## cinnabar CdTe (P3121), +2.4% biaxial strain in the (10-10) plane, other dimensions held
r²SCAN results
remark: without LO-TO splitting
maximum zone-center phonon frequency (no LO-TO splitting): 143 cm⁻¹
measured: unstrained CdTe (F-43m): highest zone-centre phonon 141 cm⁻¹ (Raman scattering)